| compound | symmetry | case | method | remark | result | lab value |
|---|---|---|---|---|---|---|
| Li3Sc3Ag3Al2Ga | Imm2 | -0.5% biaxial strain in the (001) plane | DFT-r2SCAN | - | energy difference ΔE with respect to the unstrained lattice 0.292 meV/atom; avg. in-plane stress (+ = tension) -0.563 GPa | - |
| Ag₂Al | C2/c | on the lattice of Ag2In | DFT (LDA) | - | average DOS within approximately ±0.2 eV of the Fermi level 0.329 states/eV per atom | - |
| TiAg₃ | P6₃/mmc | - | DFT-PBEsol | - | V/N 16.7 Å³ per atom | - |
| RhIn₂ | Fm3̄m | - | BEEF-vdW | - | average DOS within approximately ±0.2 eV of the Fermi level 0.552 states/eV per atom; mean Fermi speed 8.024 10⁵ m/s; arithmetic mean of the Voigt and Reuss shear moduli 26.00 GPa; VRH Young's modulus 70.62 GPa; second-order elastic constant C11 117.8 GPa; second-order elastic constant C12 65.61 GPa | - |
| Heusler NbCo₂Al | - | - | LAK | - | magnetization M 0.50 μB/atom | saturation moment per atom = 0.3375 μB |
| MgBeZn₂O₄ | P3m1 | - | PBEsol+U | - | effective mass of electrons 0.32 m₀ | - |
| chalcopyrite ZnSiP₂ | I4̄2d | - | DFT-PBEsol | - | V/N 18.7 Å³ per atom | - |
| W₆ZnSi | Pm3̄ | - | DFT-PBEsol | - | formation energy 0.01 eV atom⁻¹ | - |
| Na₂HgS₂ | I4/mmm | on the lattice of Na2HgSe2 | N12 | - | minimum optical phonon frequency ω_min at the Γ point (imaginary modes negative) 39.59 cm^-1; average high-frequency dielectric constant 3.522; orientationally averaged refractive index in the long-wavelength limit 1.877; double refraction (ne − no) 0.413 | - |
| ω-Nb | P6/mmm | - | DFT (LDA) | - | minimum optical phonon frequency ω_min at the Γ point (imaginary modes negative) -179.4 cm^-1 | - |
| SrHfPt₂ | Cmmm | - | DFT-PBEsol | - | V/N 20.9 Å³ per atom | - |
| YHf₂N₃ | P3̄m1 | - | SevenNet-0 (machine-learned potential) | - | minimum optical phonon frequency ω_min at the Γ point (imaginary modes negative) 80.60 cm^-1 | - |
| Ga₃NAs₂ | P3m1 | - | DFT-HSE06 | without LO-TO splitting | highest phonon wavenumber at q = 0 (without LO–TO splitting) 590 cm^-1 | - |
| cubic CsCdCl3 | Pm-3m | +1.5% biaxial strain in the (001) plane | HSE06@PBE | - | calculated band gap 2.91 eV | unstrained CsCdCl3 (P63/mmc): optical gap = 4.75 eV (optical absorption) |
| MgCd₂SeTe₂ | Cm | - | PET-MAD-S 1.6 (machine-learned potential) | - | arithmetic mean of the Voigt and Reuss shear moduli 13.37 GPa; VRH Young's modulus 36.10 GPa; Poisson's ratio νH in the Hill approximation 0.350; polycrystalline longitudinal sound velocity 3.408 km s⁻¹; aggregate shear-wave velocity VS 1.637 km s⁻¹; Debye temperature from elastic wave velocities 172.0 K | - |
| Ag₂LaPtGa | I4mm | - | mBEEF | doubtful: it includes the strain energy of another functional's geometry | formation energy -0.64 eV atom⁻¹ | - |